compound, space group, case, method, average volume per atom [Å³ per atom], experiment
ScTaIr2SnTe, P-4m2, -, r2SCAN, 20.4, -
Ag10Te, P-3, -, r2SCAN+rVV10, 19.1, -
Th2GeC, R-3m, -, r2SCAN, 23.4, -
CaCdCo6F16, I422, -, r2SCAN+U, 11.3, -
KNaGa2O(BO3)2, P-31c, -, r2SCAN, 12.5, -
Sc2NbGaC2, P63/mmc, -, r2SCAN, 14.7, -
Co2BeZn, P4/mmm, -, r2SCAN, 10.6, -
Y2S3, Pnma, -, r2SCAN, 21.6, "Y2S3 (P21/m): volume 23.57 Å³/atom (293 K, diffraction)"
Ag5Au4Al, P4/m, -, r2SCAN, 17.1, -
Cs2Cd3OS3, C2, -, r2SCANh, 28.2, -
Li2BeO2, Ibam, -, r2SCAN, 7.8, -
GeRuO3, R-3, treated as non-magnetic, r2SCAN+U+rVV10, 10.2, -
kesterite Cu2ZnGeS4, I-4, -, r2SCAN, 18.5, -
Sb9Te, P-3m1, -, r2SCAN+D4, 31.2, -
NaNi2SbAs2, P63/mmc, -, r2SCAN, 18.5, -
Ca3Pb2As2Se2, P-3m1, -, r2SCAN+rVV10, 27.3, -
delafossite CuInO2, R-3m, -, r2SCAN, 13.7, volume 13.60 Å³/atom (diffraction)
ZnGa17N18, Cm, -, r2SCAN, 11.4, -
Ba2Cu2(SO4)Se2, C2, -, r2SCAN, 18.2, -
Al2Si2O7, P21/c, -, r2SCAN0, 9.2, -
LiAlGe2Se4, P21/c, -, r2SCAN+D4, 23.6, -
KLaO(CO3), P-6m2, -, PBEsol, 15.5, KLaO(CO3) (Pcca): volume 14.27 Å³/atom (diffraction)
Ba3GeO5, I4/mcm, -, HSE06, 17.3, -
WMo2Se6, Cmcm, -, r2SCAN, 21.7, -
Bi6O8Te, R-3, -, r2SCAN, 21.6, -
Ca2Pd5O12, P-1, -, r2SCAN, 13.1, -
Zr6GeBiN2, Pmmn, -, PBEsol, 17.5, -
Cr7C5, Pnma, -, PBEsol, 8.5, -
SmWN3, Pna21, -, r2SCAN, 12.4, -
TlZr2AsSe2, P-3m1, -, r2SCAN+rVV10, 23.6, -
chalcopyrite CdSiAs2, I-42d, -, r2SCAN+rVV10, 23.7, -
ZnBe2F6, C2/c, -, HSE06, 11.8, -